tetragonal Y2Si2O7 (P41212) / hybrid DFT (HSE06) / volume 12 Å³ per atom; vs expt.: Y2Si2O7 (C2/m): volume 12.92 Å³/atom (280 K, diffraction)
CaNbO3 (Pnma) / DFT (r2SCAN) / volume 12 Å³ per atom
BiOSe (I4/mmm) / r2SCAN+D4 / volume 20 Å³ per atom
trigonal Ru2PtSn6 (P-3m1) / DFT (r2SCAN) / volume 22 Å³ per atom